crystal; symmetry; case; measured; theory; remark; result
La2YbTh; P4/mmm, tetragonal; -; -; anisotropic Eliashberg theory in PBEsol; -; anisotropic Eliashberg Tc 3.6 K
Mg6PdCd2; P-62m; -; -; phonons alone in PBEsol, at 300 K; -; electronic mean free path ℓ at room temperature 17.5 nm
LiCl; P63mc; -; LiCl (NaCl structure, Fm-3m): band gap 9.5 eV (approximate value); TASK; -; calculated energy gap 9.42 eV
ordered Ga0.5Al0.5N; P3m1, trigonal; -; -; r2SCAN; -; "D_calc 4.75 g cm⁻³; E_compound − E_competing phases 8 meV atom⁻¹; atomization energy per atom 5.14 eV/atom"
TlSrPS4; Pnma, orthorhombic; -; -; r2SCAN+rVV10; -; "D_calc 4.23 g cm⁻³; E_compound − E_competing phases -19 meV atom⁻¹; atomization energy per atom 3.98 eV/atom"
Ni2ZrSb; P63/mmc; -; -; r2SCAN; -; mean atomic volume 15.8 A^3/atom
GaGeSe; R-3m, rhombohedral; -; -; HSE06; -; calculated energy gap 1.02 eV
LiSbO2; C2/c; -; -; r2SCAN+rVV10 with independent particles and HSE06's gap; -; "high-frequency dielectric constant ε∞ in the independent-particle approximation 4.06; Abbe number 15.2; polarization anisotropy of the absorption onset 0.62 eV; maximum theoretical power conversion efficiency (PCE) of a solar absorber layer 500 nm thick 2.6 %; optical absorption coefficient α at 589 nm 0.00 per μm"
BaSrPt; R3m, rhombohedral; -; -; a learned potential, Reuss's bound at 300 K, on a structure that the potential relaxed and DFT didn't; -; Reuss bulk modulus at room temperature from a machine-learning interatomic potential 18 GPa
YNi2Ge2; I4/mmm, tetragonal; -; -; r2SCAN+rVV10; -; mean atomic volume 15.7 A^3/atom
NaLi2TaO4; C2/m, monoclinic; -; -; r2SCAN; -; net spin moment 0.00 μB per atom
NaGeNbO5; Cc; -; -; at 0 K, r2SCAN; -; "max. clamped EO coefficient rij 29.81 pm/V; n³r^S in the optimum orientation 244.6 pm/V; maximum clamped n³r/ε (ε along the applied field) 10.57 pm/V"
alpha-LiGaO2; -; -; -; PBEsol, Reuss's bound at 300 K; -; Reuss lower bound on the bulk modulus at room temperature from GGA-PBEsol 118 GPa
Cs2NaInF6; Fm-3m, cubic; -; volume 17.65 Å³/atom (diffraction); HSE06; -; mean atomic volume 18.1 A^3/atom
LaZn3Ga; I4mm, tetragonal; -; -; PBEsol; -; ΔEf -0.44 eV/atom
alpha-LiBO2; -; -; -; r2SCAN; -; "electronic dielectric constant 2.50; lowest optical phonon frequency ω_opt(Γ) 102 cm⁻¹; ω_max(Γ) with LO–TO splitting 1603 cm⁻¹; total bandwidth of hyperbolic dispersion 748 cm⁻¹; lowest polar transverse optical phonon frequency ωTO 347 cm⁻¹"
AgHg2AsBr2; Pna2_1, orthorhombic; -; -; r2SCAN; -; electron effective mass m* 0.19 mₑ
KHgScTe3; Cmcm, orthorhombic; -; -; r2SCAN; -; "electronic dielectric constant 8.21; min. optical phonon freq. 29 cm⁻¹; ω_max(Γ) with LO–TO splitting 227 cm⁻¹; largest principal refractive index 3.16; maximum principal value of the scandium Born effective charge tensor 5.04 e"
LiCu3O2; R-3m, rhombohedral; temperature: 300, bands: hse06, carriers: holes, doping: 19; -; strained cells' levels (r2SCAN, without spin-orbit coupling); -; hole deformation potential 1.5 eV
TlBiO2; P4mm, tetragonal; -; -; HSE06 with spin-orbit coupling; -; "uniaxial spin fraction at the CB edge (HSE06) 50 %; conduction-band-edge spin splitting calculated with HSE06 456 meV; bandgap calculated using HSE06 with SOC 2.27 eV; spin splitting at the top of the valence band with the HSE06 hybrid functional 26 meV; CBM Rashba splitting coefficient calculated with HSE06 1.55 eV Å; overall uniaxial spin fraction at the conduction band minimum in HSE06 50 %"
ordered Rb0.5Li0.5Br; Cmcm, orthorhombic; -; -; r2SCAN; -; calculated minimum direct energy gap 5.05 eV
BaCd; Pm-3m, cubic; -; -; r2SCAN, for the best-conducting or the mean polarisation; above a zero of ε1 at 3.35 eV that is too damped to count; ħω_p of the lowest plasmon (most conductive polarisation or polarisation average) 7.73 eV
Nb2VRu3; Pmma, orthorhombic; -; -; r2SCAN+rVV10; -; "D_calc 10.05 g cm⁻³; atomization energy per atom 6.70 eV/atom; density of states at the Fermi energy 0.68 per eV per atom"
La2GeI2; P-3m1; -; volume 37.29 Å³/atom (diffraction); PBE; -; mean atomic volume 41.3 A^3/atom
ZrCu2Cd; Fm-3m, cubic; -; -; isotropic Eliashberg theory in r2SCAN; -; r2SCAN-based critical temperature within the isotropic Migdal–Eliashberg formalism 0.0 K
PbO; R-3; -; -; PBE; -; "density of states effective mass of holes mdh 1.564 mₑ; vertical energy spacing from the valence band edge to the next band below 0.67 eV"
KSn2As2; R-3m, rhombohedral; -; -; r2SCAN; -; mean atomic volume 28.5 A^3/atom
CsBO(OH)2; P4bm, tetragonal; -; -; r2SCAN; -; ΔEf -1.87 eV/atom
NaI3Br3; P1, triclinic; -; -; r2SCAN+rVV10; -; E_compound − E_competing phases 21 meV atom⁻¹
CuAu2; I4/mmm; -; -; PBEsol; -; calculated energy gap 0.00 eV
Ca2BrF2; P4/nmm, tetragonal; -; -; r2SCAN; -; "width of the transparency window above the lowest plasmon 3.63 eV; width of the hyperbolic energy window 1.26 eV; C* value in CIELAB colour space 8; L* 25; CIE a* 0.00; colour coordinate b* -8"
BaLaF5; Cm, monoclinic; -; -; r2SCAN; -; net spin moment 0.00 μB per atom